Computed values

LDA gives O₆Si₂Sn (C2) (-2% uniaxial strain along [100]) a lattice constant a of 8.854 Å, a lattice constant b of 4.791 Å, a lattice constant c of 5.650 Å, a density of 3.754 g/cm³, a mean distance to the nearest neighbour of 1.655 Å and a shortest distance from Si to its first shell of neighbours of 1.615 Å.
LDA gives CdMnTe₂ (P3̄m1) a lattice constant a of 4.067 Å, a lattice constant c of 6.685 Å, a density of 7.326 g/cm³, a mean distance to the nearest neighbour of 2.834 Å, a shortest distance from Te to its first shell of neighbours of 2.783 Å and a longest distance from Te to its first shell of neighbours of 2.989 Å.
PBEsol gives Ge₃Ni₅ (C2/c) (at 20 GPa) a lattice constant a of 10.37 Å, a lattice constant b of 6.474 Å, a lattice constant c of 6.081 Å, a density of 9.671 g/cm³, a mean distance to the nearest neighbour of 2.306 Å and a shortest distance from Ge to its first shell of neighbours of 2.280 Å.
PBE predicts that Al3PAs2 (I-4m2) has a lattice constant a of 4.001 Å, a lattice constant c of 16.95 Å, a density of 3.204 g/cm³ and a mean distance to the nearest neighbour of 2.439 Å.
PBE+D3(BJ) predicts that TaMoS4 (P-6m2) (+1% biaxial strain in the (0001) plane) has a lattice constant a of 3.259 Å, a lattice constant c of 11.97 Å, a density of 6.112 g/cm³, a mean distance to the nearest neighbour of 2.440 Å, a shortest distance from Ta to its first shell of neighbours of 2.457 Å and a longest distance from Ta to its first shell of neighbours of 2.457 Å.
PBE predicts that Al2O3 (R3m) has a lattice constant a of 3.035 Å, a lattice constant c of 17.50 Å, a density of 3.639 g/cm³ and a mean distance to the nearest neighbour of 1.883 Å. As measured, Al2O3 (sapphire, R-3c) has a density of 3.98 g/cm³ (293 K).
r2SCAN predicts that NbO₄Zr (P4̄m2) (-1.5% biaxial strain in the (001) plane) has a lattice constant a of 3.522 Å, a lattice constant c of 5.172 Å, a density of 6.424 g/cm³, a mean distance to the nearest neighbour of 2.038 Å, a shortest distance from Zr to its first shell of neighbours of 2.053 Å and a longest distance from Zr to its first shell of neighbours of 2.053 Å.
PBE predicts that CuMgO₆Zn₄ (P3m1) has a lattice constant a of 3.279 Å, a lattice constant c of 15.81 Å, a density of 5.024 g/cm³, a mean distance to the nearest neighbour of 1.990 Å, a shortest distance from O to its first shell of neighbours of 1.978 Å and a longest distance from O to its first shell of neighbours of 2.040 Å.
PBE gives BC₃CoSc₃ (Cm) (+1.5% uniaxial strain along [100]) a lattice constant a of 13.19 Å, a lattice constant b of 3.388 Å, a lattice constant c of 4.433 Å, a density of 4.285 g/cm³, a mean distance to the nearest neighbour of 1.881 Å and a shortest distance from Co to its first shell of neighbours of 2.089 Å.
PBE+D3(BJ) predicts that SbSI (antimony sulphoiodide) (Pnma) (+0.75% uniaxial strain along [001]) has a lattice constant a of 8.422 Å, a lattice constant b of 4.050 Å, a lattice constant c of 10.18 Å, a density of 5.373 g/cm³, a mean distance to the nearest neighbour of 2.712 Å and a shortest distance from Sb to its first shell of neighbours of 2.508 Å. Experiment gives SbSI (Pnma) a = 8.533, b = 4.104, c = 10.142 Å (powder, 300 K, synchrotron XRD, on the paper's own axes). Experiment gives unstrained SbSI (Pnma) a density of 5.33 g/cm³ (308 K, X-ray).
PBEsol predicts that NaZnP (P4/nmm) (-1.5% uniaxial strain along [001]) has a lattice constant a of 4.019 Å, a lattice constant c of 6.744 Å, a density of 3.638 g/cm³, a mean distance to the nearest neighbour of 2.617 Å, a shortest distance from P to its first shell of neighbours of 2.472 Å and a longest distance from P to its first shell of neighbours of 2.472 Å. Experimentally, unstrained NaZnP (P4/nmm) has a = 4.066 Å.
r2SCAN predicts that HgS (P63mc) (started as P63mc (form 1)) has a lattice constant a of 4.200 Å, a lattice constant c of 34.29 Å, a density of 7.377 g/cm³, a mean distance to the nearest neighbour of 2.571 Å and a shortest distance from Hg to another atom of 2.571 Å. Experiment gives HgS (phase not stated) a density of 7.73 g/cm³.
PBEsol gives HfTiO₄ (hafnium titanate) (Pmc2₁) a lattice constant a of 3.849 Å, a lattice constant b of 9.296 Å, a lattice constant c of 6.130 Å, a density of 4.396 g/cm³ and a mean distance to the nearest neighbour of 1.891 Å. Experiment gives HfTiO4 (Pbcn) a density of 7.21 g/cm³.
PBEsol predicts that Al₂InN₆Sc₃ (Cm) (+0.75% biaxial strain in the (001) plane) has a lattice constant a of 16.07 Å, a lattice constant b of 3.124 Å, a lattice constant c of 5.378 Å, a density of 5.068 g/cm³, a mean distance to the nearest neighbour of 2.147 Å and a shortest distance from In to its first shell of neighbours of 2.219 Å.
PBE+U gives TmMn3Fe4O12 (Immm) a lattice constant a of 7.496 Å, a lattice constant b of 7.505 Å and a lattice constant c of 7.519 Å.
PBEsol gives zinc-blende ZnO a lattice constant a of 4.559 Å, a density of 5.706 g/cm³, a mean distance to the nearest neighbour of 1.974 Å and a shortest distance from Zn to another atom of 1.974 Å. In experiments on ZnO (F-43m), a = 4.47 Å (zinc-blende). In experiments on ZnO (zincite, P63mc), the density is 5.6 g/cm³ (synthetic).